{"formula": "cubic lithium sulfide", "xc": "RPBE", "atomic volume [Å^3/atom]": 16.1, "experimental value": "volume = 15.62 Å³/atom (diffraction)"}
{"formula": "pyrite-type MnSe2", "sg": "Pa-3", "xc": "RPBE", "calculated smallest direct gap [eV]": 0.59}
{"formula": "rhombohedral titanium trifluoride", "xc": "r2SCANh", "unit cell dimension a [Å]": 5.350, "cell parameter along the c axis [Å]": 13.794, "experimental value": "a = 5.426, c = 13.634 Å (VF3 type)"}
{"formula": "MoPt", "sg": "Pmma", "xc": "r2SCANh", "atomic volume [Å^3/atom]": 15.0}